DFT results

r2SCAN run on Li3PS4 in I-42m, (100) surface, 13.9 Å film finished: EA = 3.49 eV
LDA run on GeBiSbSe4 in R3m, #160, ultrathin sheet, number of layers: 1 (remark: doubtful) finished: EA = 4.91 eV
PBEsol run on Cd3ZnS2Se2(010) in Cm, #8, film thickness 8.3 Å finished: EA = 4.16 eV
LDA run on InSbSe3 in R3m, sheet, 2 layers (remark: doubtful) finished: EA = 5.47 eV
PBEsol run on KCaCO3F in P-6m2, (11-20) surface, 10.2 Å film finished: EA = 1.66 eV
HSE06 run on NiWO4 in P2/c, (001) surface, 4.9 Å film finished: EA = 4.46 eV
revPBE run on As2Sb2SeTe2S3, sheet (remark: doubtful) finished: EA = 5.01 eV
PBE run on BaSrBi4O8, ultrathin sheet (remark: doubtful) finished: EA = 2.00 eV
HSE06 run on Mg5S4Se(11-20) in R3m, #160, film thickness 8.1 Å finished: EA = 2.90 eV
PBEsol run on GeSi2(11-20) in P3m1, #156, 5.8 Å slab, dangling bonds saturated with H finished: EA = 3.32 eV
PBE+D3(BJ) run on ZrSnS4 in P2/m, #10, ultrathin sheet, layer count 3 finished: EA = 6.37 eV
PBEsol run on Al5PAs4(100) in I-4, #82, film thickness 13.4 Å finished: EA = 4.49 eV
PBE run on MgSiO3 ilmenite(10-11), film thickness 7.8 Å finished: EA = 2.08 eV
PBEsol run on TaNbO5(010) in Cm, #8, film thickness 9.6 Å finished: EA = 4.08 eV
PBE+D3(BJ) run on WSSe in Cm, #8, ultrathin sheet, layer count 3 (remark: doubtful) finished: EA = 3.91 eV
PBE run on CdHgS2, (11-20)-oriented slab, ca. 8 Å thick finished: EA = 4.33 eV
rSCAN run on 2H-SiC in P63mc, (10-10) surface, 13.4 Å film, hydrogen-capped finished: EA = 2.14 eV
LDA run on Cu2InAlSe4 in P-3m1, (11-20) surface, 3.9 Å film finished: EA = 3.85 eV
HSE06 run on ScAlN2(11-20) in P3m1, #156, film thickness 10.0 Å finished: EA = 1.76 eV
HSE06@PBE run on 3R-MoTe2 in R3m, #160, ultrathin sheet, number of layers: 1 finished: EA = 3.32 eV; vs experiment: MoTe2 (P63/mmc): electron affinity = 4.14 eV (film, 5.6 nm, UPS valence edge combined with the Tauc gap)
optB88-vdW run on BeSiP2, (11-20)-oriented slab, ~11 Å thick, indexed on the ordered crystal's axes, outermost P replaced by Sb finished: EA = 4.85 eV
PBEsol+D3(BJ) run on MgCdZn2O4 in P3m1, (11-20) surface, 5.0 Å film finished: EA = 4.07 eV
PBE run on Ca2SbCl(11-20) in P3m1, #156, film thickness 9.2 Å finished: EA = 2.70 eV
rSCAN run on AlN, (001) film, about 8 Å thick finished: EA = 1.23 eV